Computed values

YLuO3 [R-3c] was studied in PBEsol, where its hole mass (harmonic mean over directions) equals 0.855 m_e.
Within PBE, AlN [No. 225] (-3% biaxial strain in the (001) plane) is found to have a volume of 8.1 Å³ per atom. When unstrained AlN (P63mc) is measured, the volume is 10.43 Å³/atom (diffraction).
HgZn$_{4}$S$_{4}$Se [No. 160] was studied in MACE-MPA-0 (machine-learned potential), where its elastic constant C44 equals 22.80 GPa.
A sheet of MgH2O2 was studied in PBEsol+U, where its hole mass (harmonic mean over directions) equals 1.082 m_e.
Within SevenNet-l3i5 (machine-learned potential), In [No. 220] is found to have a volume of 27.4 Å³ per atom. Experiment gives In (I4/mmm) a volume of 26.02 Å³/atom (diffraction).
Within PBE, hessite (Ag$_{2}$Te) (+4.5% biaxial strain in the (001) plane) is found to have a lattice constant a of 8.379 Å, a lattice constant b of 4.734 Å, a lattice constant c of 8.774 Å, a density of 7.736 g/cm³, a mean distance to the nearest neighbour of 2.836 Å and a shortest distance from Ag to its first shell of neighbours of 2.799 Å. Experimentally, Ag2Te (monoclinic beta phase, P21/c) has a = 8.162, b = 4.467, c = 8.973 Å (P21/c setting, on the paper's own axes). Experimentally, unstrained Ag2Te (hessite, P21/c) has a density of 8.4 g/cm³.
Within PBE+D3(BJ), ordered W$_{0.75}$Mo$_{0.25}$Se$_{2}$ [No. 25] (+3.6% uniaxial strain along [010]) is found to have a hole mass (harmonic mean over directions) of 1.014 m_e, an energy relative to the unstrained cell of 4.222 meV/atom and a uniaxial stress, positive in tension of 1.696 GPa.
Within PET-OMat-S+D3(BJ) (machine-learned potential), Lu2CdS4 [Fd-3m] is found to have a formation energy of -1.79 eV per atom.
Within LAK, Pb$_{2}$ZrSnO$_{6}$ [No. 8] (+2.4% biaxial strain in the (001) plane, other dimensions held) (remark: doubtful) is found to have a hole mass (harmonic mean over directions) of 1.536 m_e.
Within PBE, PbGe3 [P-4m2] is found to have a lowest optical phonon at the zone centre (negative if imaginary) of 42.65 cm⁻¹.
Hf3Nb2N5 [R-3m] (at 3 GPa) was studied in LDA, where its volume equals 10.7 Å³ per atom.
Ca$_{2}$SnZrO$_{6}$ [No. 225] was studied in r2SCAN, where its formation energy equals -2.89 eV per atom.
An isolated sheet of PtSSe was studied in PBEsol, where its lowest optical phonon at the zone centre (negative if imaginary) equals 208.1 cm⁻¹.
Within r2SCAN+D3(BJ), In$_{2}$GaAlP$_{4}$ [No. 160] (at 2 GPa) is found to have a computed smallest direct gap of 1.386 eV.
Within r2SCAN, HgSb$_{3}$ [No. 139] (on the lattice of HgBi3) is found to have a mean distance to the nearest neighbour of 3.391 Å and a mean distance from the Sb site to its 14 nearest neighbours of 3.615 Å.
Within RPBE, BaPbOS [R3m] (-2% uniaxial strain along [0001]) is found to have a volume of 25.8 Å³ per atom.